Simulation summary

r2SCAN0 run on C6H18Cr2N12 (R-3) finished: maximum site-projected spin moment = 2.741 μ_B
rVV10 run on C14H8ClNO2 (P212121), at 3 GPa finished: atomic volume = 9 Å³/atom [lab value: C14H8ClNO2 (P212121) at ambient pressure: volume 10.99 Å³/atom (294 K, diffraction)]